First-principles data

hexagonal RbSrCO3F(11-20) slab (P-6m2), 10.5 Å thick film by PBEsol -> calculated min. direct gap 3.754 eV
n = 2 Ruddlesden–Popper Sr3Ti2O7, La substituting for Sr (12-fold site), 1 in every 6 substituted by MACE-MPA-0+D3(BJ) (machine-learned potential) -> energy of substitution -1.2 eV
claudetite I (arsenious oxide) by PBE+D3(BJ) -> a 4.543 Å, unit cell dimension b 12.85 Å, length of lattice vector c 6.764 Å, volumetric mass density 4.171 g/cm3, average nearest-neighbor distance 1.812 Å, ∠(a, c) of the conventional cell 127.1 °; vs measured: a = 4.546, b = 13.001 Å (X-ray diffraction, on the paper's own axes), density = 4020 kg/m³ (monoclinic (claudetite II))
monoclinic BAl4As3Sb2 (Cm) by PET-OMAD-S (machine-learned potential) -> mean atomic volume 23 Å³ per atom
alpha-titanium(0001) slab, 9.2 Å thick film by PBEsol -> average nearest-neighbor distance 2.706 Å, film thickness t from the outermost nuclear positions 6.663 Å, shortest nearest-neighbor distance 2.706 Å
trigonal Ga2AlAs3 (P3m1), neutral vacancy on the As sublattice (next to 4 Ga), supercell size: 24 atoms, reference: pure elements by PBEsol -> ΔEf 3.0 eV
CdHfRe2Fe2 (Pm) by MACE-MPA-0 (machine-learned potential) -> bulk modulus B 173 GPa
Ga6P5As (P3m1), Ge substituting for P (site 1 of 5), 1 in 15 by PBEsol -> energy of substitution 1.5 eV
TaMoSe4 (P-6m2) by PBE+D3(BJ) -> a 3.352 Å, length of lattice vector c 12.65 Å
trigonal In3GaSe2S2 (P3m1) by HSE06@PBE -> calculated width of the largest electronic gap close to EF 1.349 eV, calculated HOMO-LUMO energy gap ΔEHL 1.349 eV
tetragonal BaFe2PAs(100) slab (I4mm), 5.8 Å thick film by PBEsol (remark: doubtful) -> average nearest-neighbor distance 2.406 Å, film thickness t from the outermost nuclear positions 4.325 Å, shortest nearest-neighbor distance 2.105 Å
tetragonal Nb2TaCN2 (I4mm), P substituting for N (next to 2 Nb and 4 Ta), 1 in every 10 substituted by r2SCAN -> energy of substitution 2.5 eV
Al4InGaTe3Se3, ultrathin sheet by r2SCAN -> ionization potential (IP) 5.8 eV
chalcopyrite MgSnAs2 (I-42d), neutral As interstitial, 32-atom cell by PBEsol -> largest displacement of a host atom 1.382 Å
monoclinic AlNi5 (C2/m) by PBE -> volumetric mass density 7.939 g/cm3, average nearest-neighbor distance 2.498 Å, a 4.338 Å, unit cell dimension b 7.561 Å, length of lattice vector c 4.329 Å, ∠(a, c) of the conventional cell 109.2 °
hexagonal In2GaAlO6 (P-6m2), neutral vacancy on the O sublattice (next to 1 Ga and 3 In), supercell size: 30 atoms, reference: pure elements by PBE+D3 (remark: doubtful: it includes the strain energy of another functional's geometry) -> ΔEf 4.3 eV
orthorhombic V2SnMoO8 (Immm) by PBEsol -> average distance from Sn to its 6 nearest neighbors 2.065 Å
SrBiSbO6 (P312), (11-20) surface, 10.9 Å film by PBEsol -> calculated min. direct gap 1.173 eV
triclinic Sb4Se3Te3 (P-1) by PBE+D3(BJ) -> a 4.149 Å, unit cell dimension b 7.184 Å, length of lattice vector c 10.01 Å
monoclinic MgZnO2 (Pm), Cu substituting for Mg (site 3 of 3), 1 in every 6 substituted by r2SCAN -> energy of substitution 5.0 eV
monoclinic Ba2MnO3 (C2/c) by PBE (remark: not the ground state; without LO-TO splitting) -> top zone-centre optical mode 538 cm-1
HfTaSi (Fmmm), Nb substituting for Ta, 25% Nb by PBEsol -> DOS near EF (about ±0.4 eV) 0.526 states/eV per atom
CoNiSi2 (Pmc21) by r2SCAN (remark: doubtful: it includes the strain energy of another functional's geometry) -> ΔHf -0.4 eV per atom
cubic Li3Bi (Fm-3m), neutral Bi vacancy, 32-atom cell, Li-rich by r2SCAN -> ΔEf 0.9 eV